DFT results

Compound & Space group & System & Method & Remark & Computed band-gap energy [eV] & observed \\
\hline
wurtzite BeTe & P63mc & - & G0W0 with spin-orbit coupling & - & 3.1 & BeTe (F-43m): band gap = 2.8 eV (indirect) \\
Ag3Cd3In & I4mm & - & r2SCAN meta-GGA & - & 0.0 & - \\
Li5CuBi2 & P-4m2, No. 115 & - & r2SCAN meta-GGA & without spin-orbit coupling & 0.5 & - \\
CuAlSi2As4 & Pc, No. 7 & - & DD-r2SCANH with spin-orbit coupling & - & 1.3 & - \\
GaN & P42/mnm, No. 136 & - & DD-r2SCANH with spin-orbit coupling & - & 3.7 & GaN (adamantine): band gap = 3.4 eV (300 K) \\
SrZn2Sb2 & P4/nmm, No. 129 & - & r2SCAN+rVV10 & - & 0.0 & SrZn2Sb2 (P-3m1): band gap = 0.27 eV (polycrystal, thermal gap from the Seebeck maximum) \\
LiSi6C6 & P3m1, No. 156 & - & HSE06 hybrid DFT & - & 1.7 & - \\
Ag3Al5Se9 & Pna21, No. 33 & - & HSE06 hybrid DFT & - & 2.4 & - \\
Mg2Cd4Ge2Te3Se5 & P3m1 & - & r2SCAN meta-GGA & - & 0.9 & - \\
low-temperature phase MnBi & P63/mmc, No. 194 & - & r2SCAN meta-GGA & - & 0.0 & band gap = 0 eV (low-temperature phase, NiAs type, metallic, no gap) \\
AuAsI & P-1, No. 2 & - & HSE06 hybrid DFT & - & 1.1 & - \\
K2Mg3Te4 & P1, No. 1 & - & r2SCAN+rVV10 & - & 3.0 & - \\
Mg2SiTe4 & I-4 & - & HSE06 hybrid DFT & - & 2.2 & - \\
SnMoO4 & Pnna & - & HSE06 hybrid DFT & - & 2.0 & - \\
LaSi3N5 & P212121 & - & HSE06 hybrid DFT & - & 4.7 & optical gap = 4.5 eV (as the onset of absorption, at an unstated temperature, by diffuse reflectance) \\
AlTi4Si2N8 & R3m & - & GGA-PBEsol & - & 0.0 & - \\
In4Te2S & Pnnm & - & HSE06 hybrid DFT & - & 0.2 & - \\
TlBiO2 & P4mm & - & rev-vdW-DF2 & - & 1.5 & - \\
Bi6PoO12 & R-3, No. 148 & - & HSE06 hybrid DFT & - & 2.2 & - \\
MgO & Fm-3m, No. 225 & start: r²SCAN & GW (G0W0 from r2SCAN) & - & 8.3 & band gap = 7.8 eV \\
Cs2HfO3 & Cmcm, No. 63 & - & DD-r2SCANH with spin-orbit coupling & - & 7.0 & - \\
LuBO3 & C2/c & - & r2SCAN meta-GGA & - & 5.6 & - \\
Li2CuVSe2S2 & P2, No. 3 & - & HSE06 hybrid DFT & - & 2.1 & - \\
ordered Ge0.5Si0.5As & P2/m, No. 10 & - & r2SCAN meta-GGA & - & 1.6 & - \\
Cs4HgGa12Sb6P4 & R3, No. 146 & - & HSE06 hybrid DFT & - & 0.3 & - \\
ordered Mg0.5Zn0.5Sb2 & Pc, No. 7 & - & r2SCAN meta-GGA & - & 1.0 & - \\
Hg2Mo2O7 & P-1, No. 2 & - & HSE06 hybrid DFT & - & 3.0 & - \\
half-Heusler TaFeSb & - & - & r2SCAN meta-GGA & - & 1.1 & band gap = 0.53 eV (room-temperature FTIR reflectance) \\
Hg3V2O6 & P-1, No. 2 & - & HSEsol & - & 1.9 & - \\
LiTiPtGa & F-43m, No. 216 & start: r²SCAN & GW (G0W0 from r2SCAN) & - & 1.4 & - \\
Cs2Mg2W3O12 & P213 & - & r2SCAN+U & - & 5.4 & - \\
In4AsP3 & P63mc & - & r2SCAN+rVV10 & - & 0.9 & - \\